DFT results

compound	space group	system	method	remark	result	expt.
Fe2Co2Al	R-3m	(0001) surface, 8.3 Å film	r2SCAN	-	magnetic moment 1.66 Bohr magnetons per atom	-
BeCdGe2P4	I-4	Sn substituting for Ge (site 1 of 2), 1 in 10	r2SCAN	-	unit-cell parameter a 5.466 Å; c-axis lattice parameter 10.77 Å; mean distance between the dopant and its 4 nearest neighbours 2.518 Å; change in cell volume per atom 1.202 %	-
Ti5RhSb2	I4/mcm, no. 140	-	PBEsol	-	volume 17.3 Å³/atom	volume 18.26 Å³/atom (diffraction)
Y4AuAsSe2	P2/m, no. 10	neutral As_Se center (site 1 of 2), vs. pure elements, 32 atoms/cell	r2SCAN	-	formation energy 0.69 eV	-
KZrF5(100) surface	Immm, no. 71	thickness t = 10.4 Å	LDA	-	electron affinity χ 2.58 eV	-
YAu2In	-	(110) slab, roughly 7 Å in thickness, outermost Au sites occupied by Hg	r2SCAN	-	vacuum work function 4.26 eV	-
perovskite Ti3AlC	-	-	r2SCAN	-	unit-cell parameter a 4.167 Å; density ρ 4.191 g/cm³; mean distance to the closest neighbouring atom 2.256 Å; average distance from Al to its 12 nearest neighbors 2.946 Å	a = 4.16 Å (perovskite)
Ag3SF2	C2/m, no. 12	-	HSE12	-	D(E) averaged from about 0.4 eV below to about 0.4 eV above EF 0.186 states/eV per atom	-
Sc4RhInGa2(10-10) surface	R-3m, no. 166	thickness t = 6.8 Å	HSE06	-	calculated bandgap 0.00 eV	-
Ag4Cu(100) surface	P4/nmm, no. 129	thickness t = 5.7 Å	HSE12	doubtful: the cells may differ in a second way, such as a distortion that only some of them made, so their differences needn't come from the stated change	vacuum work function 4.19 eV	-
Ru5Rh	R32	(10-10) surface, 5.4 Å film	vdW-DF-C09	doubtful: it includes the strain energy of another functional's geometry	γ_surf 4.00 J/m²	-
TiMoC2	R-3m, no. 166	-	rMS-RPBEl	-	D(E) averaged from about 0.4 eV below to about 0.4 eV above EF 0.336 states/eV per atom	-